Simulation summary

r²SCAN gives the (001) face of Ti2Si3As in I-4m2 a work function of 4.99 eV.
r²SCAN gives the (001) face of ScIr2Si2 in I4/mmm a work function of 3.22 eV.
r²SCAN gives the (010) face of MgRhIr2O8 in Immm a surface energy of 1.01 J/m².
r2SCAN+U gives the (100) face of rock salt MnO (on: cation) an adsorption energy of CO on a metal or metalloid ion of -0.26 eV, an adsorption energy of H2O on a metal or metalloid ion of -0.54 eV and an adsorption energy of CO on a metal or metalloid ion less that of H2O of 0.28 eV.
r2SCAN+U predicts that the (310) face of V2SiO4 in Fd-3m has a surface energy of 1.99 J/m².
r²SCAN gives AlRhO3 in R-3 a net moment of 0.00 μB per atom.
r²SCAN gives the (311) face of ZrRu3Al2 in Cmmm an adsorption energy of whole N2 in r2SCAN of -1.28 eV.
r2SCAN+rVV10 gives CuInSe2 in P4/m a calculated least direct gap of 0.40 eV. When CuInSe2 (chalcopyrite, I-42d) is measured, the band gap is 1.01 eV (quoted experimental gap-composition relation).
r2SCAN+rVV10 gives the (001) face of ZnPtSe2 in P42/mmc a surface energy of 0.61 J/m².
HSE06 predicts that Ca2Sn in P4/n has a calculated band gap of 0.74 eV. Experimentally, Ca2Sn (Pnma) has a band gap of 0.9 eV (298 K).
r²SCAN gives the (111) face of Mg27Cd8SnTe36 in P-4m2 a surface energy of 0.42 J/m².
r²SCAN predicts that the (001) surface of Ga2S3 in I41/amd (another cut) has a surface energy of 0.27 J/m².
r²SCAN gives the (011) surface of Pd5Tl3 in Pbcm a work function of 4.26 eV.
r²SCAN predicts that the (100) surface of EuB2O4 in C2/c has an ionization potential of 1.65 eV.
r2SCANh gives Sr2CaWO6 in I4/m an energy of formation of -3.03 eV per atom.
r2SCAN+U gives alpha-Cs2MoO4 in Pnma a shear modulus of 7 GPa and a Young's modulus of 20 GPa.